formula & symmetry & case & observed & theory & remark & mean atomic volume [Å³ per atom] \\
\hline
CsSnO$_{6}$I & P312 & - & - & LAK & - & 18.4 \\
Rb2PdH4 & P42/mnm & - & volume 20.60 Å³/atom (diffraction) & MACE-MPA-0 (machine-learned potential) & - & 21.3 \\
In2Ge2ScGaSe6 & C2, #5 & - & - & PBEsol & - & 23.0 \\
ScCu$_{4}$Zn & F-43m & - & - & HISS & - & 13.9 \\
HfPd$_{5}$Zn & P4/mmm & - & - & PBEsol & - & 15.7 \\
Ta$_{5}$Mo & Cmmm & - & - & AM05 & - & 17.1 \\
CaLuS$_{2}$ & R-3m & - & - & OFR2 & - & 20.3 \\
KRbAl2S4 & Pm & - & - & r2SCAN & - & 30.6 \\
GaAl$_{3}$SbAs$_{3}$ & Pmm2 & - & - & PBEsol & - & 24.2 \\
NbVO$_{5}$ & Pmn2$_{1}$ & - & - & rVV10 & - & 13.5 \\
CuSbTe & Pnma & - & - & HISS & - & 28.5 \\
TlHIBr & Ima2 & - & - & r2SCAN & - & 31.4 \\
ScZnRhO4 & Imma & -0.75% biaxial strain in the (100) plane & - & r2SCAN & - & 11.2 \\
Zr$_{4}$AlAsN$_{2}$ & P-6m2 & - & - & r2SCAN & - & 16.2 \\
ScAlN$_{2}$ & P4/mmm & biaxial ε$_{∥}$ = -1.2%, (001) plane & - & HSE06 & - & 9.8 \\
Mn2RhIn & F-43m & - & - & PBEsol & not the ground state & 15.0 \\
CaMg$_{5}$Se$_{6}$ & C2/m & biaxial ε$_{∥}$ = +1%, (100) plane & - & PBEsol & - & 21.4 \\
Ta$_{3}$NbMo$_{2}$ & P4/mmm & - & - & PBEsol & - & 16.7 \\
InGaS2Se & Cmc21 & -0.75% uniaxial strain along [010] & - & LDA & - & 22.4 \\
Cr$_{3}$Ge & Pm-3n & biaxial ε$_{∥}$ = -2%, (001) plane & - & HSE06 & - & 11.2 \\
ScBiO$_{4}$ & C2/c & - & - & SevenNet-l3i5 (machine-learned potential) & - & 12.5 \\
SnSi$_{7}$ & P-4m2 & biaxial ε$_{∥}$ = +1%, (001) plane & - & TPSS & - & 22.1 \\
Al$_{2}$Se$_{5}$ & C2/m & under uniaxial strain of -2% in the [010] direction & - & LDA & - & 23.4 \\
ordered Cd$_{0.25}$Hg$_{0.75}$Te$_{0.25}$S$_{0.25}$Se$_{0.5}$ & #38 & - & - & PBEsol & - & 29.2 \\
YPdGa2Al4 & P4/mmm & - & - & MACE-MPA-0 (machine-learned potential) & - & 18.5 \\
Nb$_{3}$Mo$_{2}$Co & P4/mmm & - & - & HSE06 & - & 15.7 \\
SrPbSSe & R3m & - & - & PBEsol & - & 27.8 \\
SrAg$_{6}$F$_{8}$ & R-3 & - & - & PBEsol & - & 15.3 \\
Mg$_{3}$Zn$_{3}$S$_{2}$Se$_{4}$ & Cm & - & - & HSE06 & - & 23.5 \\
Ga$_{4}$GeSb$_{2}$Te & I-42m & - & - & PBEsol & - & 27.4 \\
NaICl$_{2}$ & C2/c & - & - & PBEsol & - & 30.0 \\
NiPt$_{3}$Al$_{8}$ & Pm-3m & - & - & BEEF-vdW & - & 17.1 \\